First-principles data

[r2SCAN] YScIn2N4 [P4/mmm] (remark: without LO-TO splitting): highest optical phonon frequency at Γ = 512 cm-1
[HSE06] Mg2AuAg [Fm-3m]: density of states within about 0.2 eV of the Fermi energy = 0.237 states/eV per atom, average Fermi velocity = 14.81 10⁵ m/s
[MVS] ScMn2Si2 [I4/mmm]: density of states within about 0.2 eV of the Fermi energy = 0.600 states/eV per atom, spin polarization P close to the Fermi level = -7.80 %, largest on-site spin moment = 2.574 μ_B
[HSE06] InAl5PAs5 [Pmm2]: calculated energy band gap = 1.98 eV
[r2SCAN] tetragonal Fe2B [I4/mcm], at 8 GPa: density of states within about 0.2 eV of the Fermi energy = 0.476 states/eV per atom, spin polarization P close to the Fermi level = -46.04 %, largest on-site spin moment = 2.440 μ_B [experiment: Fe2B (tetragonal CuAl2-type, I4/mcm) at ambient pressure: ordered moment 1.9 μB (for Fe)]
[r2SCAN] Hf4InGaC2 [P-6m2]: D_calc = 11.33 g/cm³, avg. NN distance r_NN = 2.457 Å, unit-cell parameter a = 3.297 Å, c = 14.37 Å, average C-site bond length (6 nearest neighbors) = 2.267 Å
[r2SCAN] Ta2CrCo [I4/mmm]: calculated energy band gap = 0.00 eV
[PBEsol] Mg2CdZnTe4 [P-4m2]: average volume per atom = 32.2 Å³/atom
[LDA] ordered In0.5Al0.5P [P-4m2], at 2 GPa: calculated E_g^dir = 1.284 eV [experiment: In0.5Al0.5P (alloy, F-43m): smallest direct gap 2.69 eV (film, 5 K)]
[OFR2] NbTa2C2 [R-3m]: E_form = -0.71 eV atom⁻¹
[HSE06] Sr2AgGa [P4/mmm] (remark: doubtful): density of states within about 0.2 eV of the Fermi energy = 0.729 states/eV per atom, average Fermi velocity = 4.517 10⁵ m/s
[r2SCAN] PtTeSe [P3m1]: intrinsic resistivity at 300 K = 49.9 μΩ·cm
[r2SCAN] B4N3As [P3m1]: unit-cell parameter a = 2.737 Å, c = 9.333 Å, D_calc = 4.394 g/cm³, avg. NN distance r_NN = 1.615 Å, min. As–1NN distance = 1.892 Å, distance from arsenic to the furthest atom in its first coordination sphere = 2.068 Å
[PET-MAD-S 1.6 (machine-learned potential)] Mg4Te3S [Cm]: average volume per atom = 30.6 Å³/atom
[PBEsol] BaCl4 [P-1]: calculated energy band gap = 2.50 eV
[PET-OMAD-S (machine-learned potential)] CsInH4 [F-43m]: Hill shear modulus = 6.00 GPa, Young's modulus (Voigt–Reuss–Hill average) = 10.56 GPa, single-crystal elastic constant C11 = 10.92 GPa, single-crystal elastic constant C12 = -1.19 GPa, single-crystal elastic constant C44 = 5.96 GPa, ν (Hill average) = -0.119
[LDA] GaBrI2 [Cm]: lowest Γ-point phonon frequency excluding acoustic modes (imaginary reported as negative) = 33.57 cm-1
[PBEsol+D3(BJ)] AlAsO4 [P21] (remark: doubtful): harmonic mean of the directional hole effective masses = 3.149 m_e
[r2SCANh] ordered Al0.75Ga0.25O [C2] (remark: doubtful: it includes the strain energy of another functional's geometry): ΔH_mix relative to GaO (Immm) and AlO (Immm) = -31.84 meV per atom
[PBEsol] HgCdC4N4S4 [I-4], lattice fixed to that of HgZnC4N4S4: lowest Γ-point phonon frequency excluding acoustic modes (imaginary reported as negative) = 30.31 cm-1, average ε_∞ = 3.477, n_avg (long-wavelength limit, mean over directions) = 1.865, birefringence Δn (n_e − n_o) = -0.150 [experiment: unstrained HgCdC4N4S4 (I-4): refractive index 1.7489 (single crystal, at 656.3 nm, along c, 293 K)]
[SevenNet-l3i5 (machine-learned potential)] CaZrPd2 [P4/mmm]: single-crystal elastic constant C44 = 17.44 GPa, ν (Hill average) = 0.381, polycrystalline longitudinal elastic wave velocity v_l = 4.051 km s⁻¹, polycrystalline transverse sound velocity = 1.779 km s⁻¹, Θ_D (elastic) = 217.0 K
[MACE-MPA-0 (machine-learned potential)] B2NP [P3m1]: Hill shear modulus = 91.57 GPa, Young's modulus (Voigt–Reuss–Hill average) = 236.2 GPa, single-crystal elastic constant C11 = 278.7 GPa, single-crystal elastic constant C12 = 108.9 GPa, single-crystal elastic constant C13 = 120.4 GPa, single-crystal elastic constant C33 = 483.6 GPa
[PBEsol] CaO2 [Pa-3]: lowest Γ-point phonon frequency excluding acoustic modes (imaginary reported as negative) = 118.0 cm-1, average ε_∞ = 3.288, n_avg (long-wavelength limit, mean over directions) = 1.813, birefringence Δn (n_e − n_o) = 0.000 [experiment: CaO2 (tetragonal, I4/mmm): refractive index 1.895 (at 589 nm)]
[r2SCAN] ordered ZnSe0.125Te0.875 [P3m1], -2% (10-10) biaxial strain (remark: without LO-TO splitting): highest optical phonon frequency at Γ = 232 cm-1
[HSE03] Sn2Ge4SiC [Fmm2] (remark: without LO-TO splitting): highest optical phonon frequency at Γ = 567 cm-1
[HSE06] Sc4In2N [I4/mmm] (remark: doubtful: it includes the strain energy of another functional's geometry): E_form = -0.90 eV atom⁻¹
[vdW-DF2] Sc2Se3 [P21/m]: harmonic mean of the directional hole effective masses = 0.520 m_e
[PBEsol] KTlTeSe4 [Cm], +0.8% (001) biaxial strain: lowest Γ-point phonon frequency excluding acoustic modes (imaginary reported as negative) = 34.32 cm-1
[r2SCAN] antiperovskite Mg3NBi: E_form = -0.63 eV atom⁻¹
[MS-PBEl] LaPd2B2C [I4/mmm]: density of states within about 0.2 eV of the Fermi energy = 0.359 states/eV per atom
[LDA] Pb7STe6 [R-3m]: calculated E_g^dir = 0.456 eV
[r2SCAN] Na2TiTeO6 [R3] (remark: without LO-TO splitting): highest optical phonon frequency at Γ = 699 cm-1